Computed values

rock-salt MgS, uniaxial strain ∥ [110]: -1.5% by DFT (r2SCAN) => volume 17 Å³ per atom [expt.: unstrained MgS (Fm-3m): volume 17.61 Å³/atom (diffraction)]
RbLaO2 (space group R-3m) by LAK => calculated band gap 3.9 eV
As2CaNi2 (space group I4/mmm, No. 139) by vdW-DF => formation energy -0.6 eV per atom
C3GeSi4 (space group P-43m, No. 215) by DFT (r2SCAN) => density 3.627 g/cm³, mean distance to the nearest neighbour 1.994 Å, lattice constant a 4.660 Å, mean distance from C to its 4 nearest neighbours 1.966 Å, mean distance from Ge to its 4 nearest neighbours 2.195 Å
beta-brass (CuZn) (space group Pm-3m), +1% biaxial strain in the (111) plane by MACE-MPA-0 (machine-learned potential) => lowest optical phonon at the zone centre (negative if imaginary) 176.0 cm⁻¹
antifluorite Li2Se, uniaxial strain ∥ [111]: -1% by DFT-PBEsol => lowest optical phonon at the zone centre (negative if imaginary) 285.2 cm⁻¹, mean lattice thermal conductivity at 300 K 11.19 W/(m K), lattice thermal conductivity across the c axis at 300 K 10.84 W/(m K), lattice thermal conductivity along the c axis at 300 K 11.88 W/(m K), mean lattice thermal conductivity at 300 K with a single isotope of each element 12.25 W/(m K)
Bi2O6Sr (space group P-31m, No. 162) by DFT-PBEsol => volume 16 Å³ per atom [expt.: volume 15.77 Å³/atom (diffraction)]
zinc-blende CdSe, (001) biaxial strain, ε = -0.5% by bond-order (force field) => energy relative to the unstrained cell 0.358 meV/atom, mean in-plane stress, positive in tension -0.347 GPa
Sr2Pb (space group Pnma) by DFT-PBEsol => volume 38 Å³ per atom [expt.: volume 38.47 Å³/atom (diffraction)]
Al4AsP3 (space group P-43m, No. 215) by DFT-PBE (remark: doubtful: it includes the strain energy of another functional's geometry) => energy of mixing from AlAs and AlP in the F-43m structure 5.953 meV/atom
ω-Ti, +1% [1-100] uniaxial strain, lateral dimensions fixed by DFT-PBEsol => mean distance to the nearest neighbour 2.674 Å, shortest distance from Ti to its first shell of neighbours 2.612 Å, longest distance from Ti to its first shell of neighbours 2.980 Å
BrCl3H4Sr4 (space group I4mm, No. 107) by PET-OMAD-S (machine-learned potential) => bulk modulus 40 GPa
NaCl-type InP by DFT (r2SCAN) => density of states within about 0.2 eV of the Fermi level 0.495 states/eV per atom
MgZn3O4 (space group P-43m) by DFT-PBE => formation energy -1.7 eV per atom
GaP by DFT-PBEsol => bulk modulus 85 GPa [expt.: bulk modulus 88.7 GPa (zincblende)]
C2TaTi (space group P4/mmm, No. 123), (1,1) superlattice by DFT-PBEsol => resistivity times mean free path, ρλ (along c) 9.314 10⁻¹⁶ Ω m²